Simulation summary

revTPSS run on ZrHfGe2O8 [#12] finished: reciprocal of the direction-averaged inverse hole effective mass = 1.640 m₀
HSEsol run on MoV3C4 [#123], constrained to the V3CrC4 lattice finished: elastic constant C33 = 1032 GPa, elastic constant C44 = 240.4 GPa, ν_VRH = 0.236, longitudinal wave velocity of the polycrystalline aggregate = 10.98 km/s, polycrystalline transverse sound velocity = 6.449 km/s, Debye temperature from elastic constants = 1048 K
GW (G0W0 from PBEsol) run on Ge2SnSiO8 [Pmmm], +2% uniaxial strain along [001], other dimensions held finished: computed energy gap = 3.50 eV
DFT-PBEsol run on In4Al3P5Bi2 [#160] finished: volume per atom = 21.1 A^3/atom
SevenNet-0 (machine-learned potential) run on Sn2Cu3Ni6Pd [#164] (remark: without LO-TO splitting) finished: ω_max(Γ) = 216 cm-1
r2SCAN+SOC run on InSbSe3 [#156] (remark: doubtful: it includes the strain energy of another functional's geometry) finished: E_form = -0.46 eV atom⁻¹
EAM (force field) run on AlPd7 [#139] finished: volume per atom = 14.9 A^3/atom
DFT-PBEsol run on ZnCdMgSe2S [#1], P1 configuration, 56% heteroatomic pairs finished: reciprocal of the direction-averaged inverse hole effective mass = 0.338 m₀, total-energy difference E − E(ordered C2) = -0.687 meV atom⁻¹
DFT-r2SCAN run on Ga2NiPdCa [#119], pressurized to 2.5 GPa finished: density of states within about 0.2 eV of the Fermi energy = 0.494 states/eV per atom
PET-MAD-S 1.6+D3(BJ) (machine-learned potential) run on C9H8INO2S [#2], pressurized to 6 GPa finished: volume per atom = 9.4 A^3/atom; vs expt.: C9H8INO2S (P-1) at ambient pressure: volume 12.69 Å³/atom (298 K, diffraction)
TM run on B19 PtV [#51] (remark: doubtful: the cell isn't fully relaxed) finished: E_form = -0.55 eV atom⁻¹
DFT-PBEsol run on VNbO5 [#9], uniaxial [010] strain of +3%, laterally clamped finished: reciprocal of the direction-averaged inverse hole effective mass = 2.483 m₀, strain energy E_s = 5.149 meV atom⁻¹, axial stress under uniaxial loading (tensile positive) = 5.380 GPa
DFT-r2SCAN run on Pt3Pd3Ge8 [#10], P2/m configuration, 0% heteroatomic pairs finished: density of states within about 0.4 eV of the Fermi energy = 0.337 states/eV per atom, energy measured from that of the P2/m ordering with an unlike-pair fraction of 100% = 5.177 meV atom⁻¹
DFT-r2SCAN run on Sc6WO12 [R-3], +1% uniaxial strain along [1-100] (remark: doubtful) finished: conduction-band effective mass = 4.66 m₀
r2SCAN+SOC run on RuAgRb2F6 [#225] (remark: doubtful: the average over energy may be far from the value at the Fermi level itself, and can even change the other way) finished: density of states within about 0.2 eV of the Fermi energy = 0.737 states/eV per atom
DFT-PBEsol run on TaW5Mo [Fmm2] finished: density of states within about 0.2 eV of the Fermi energy = 0.412 states/eV per atom, Voigt–Reuss–Hill shear modulus = 140.0 GPa, E_VRH = 363.3 GPa, ν_VRH = 0.298, longitudinal wave velocity of the polycrystalline aggregate = 5.213 km/s, polycrystalline transverse sound velocity = 2.798 km/s
SevenNet-0 (machine-learned potential) run on CuPd4CoW2 [#123] (remark: without LO-TO splitting) finished: ω_max(Γ) = 198 cm-1
rMS-RPBEl run on CH3F [#14] (remark: doubtful) finished: reciprocal of the direction-averaged inverse hole effective mass = 3.304 m₀
B3PW91 run on Sn4Se3SC4N4F4 [#6], +0.75% biaxial strain parallel to (001) finished: computed min. direct gap = 3.999 eV
DFT-PBEsol run on niobium(IV) sulfide (NbS2), two-dimensional structure finished: lowest Γ-point phonon frequency excluding acoustic modes (imaginary reported as negative) = 229.9 cm-1
DFT-HSE06 run on Ga2In2As3Sb [#42] finished: computed min. direct gap = 0.411 eV
PET-OMAD-S (machine-learned potential) run on Ge2Sn4Se5Te [#156] (remark: without LO-TO splitting) finished: ω_max(Γ) = 169 cm-1
r2SCAN+rVV10 run on InSbS2 [#160], +0.75% biaxial strain parallel to (0001) finished: volume per atom = 25.8 A^3/atom
DFT-r2SCAN run on RhPbNaH6 [#216] finished: reciprocal of the direction-averaged inverse hole effective mass = 1.086 m₀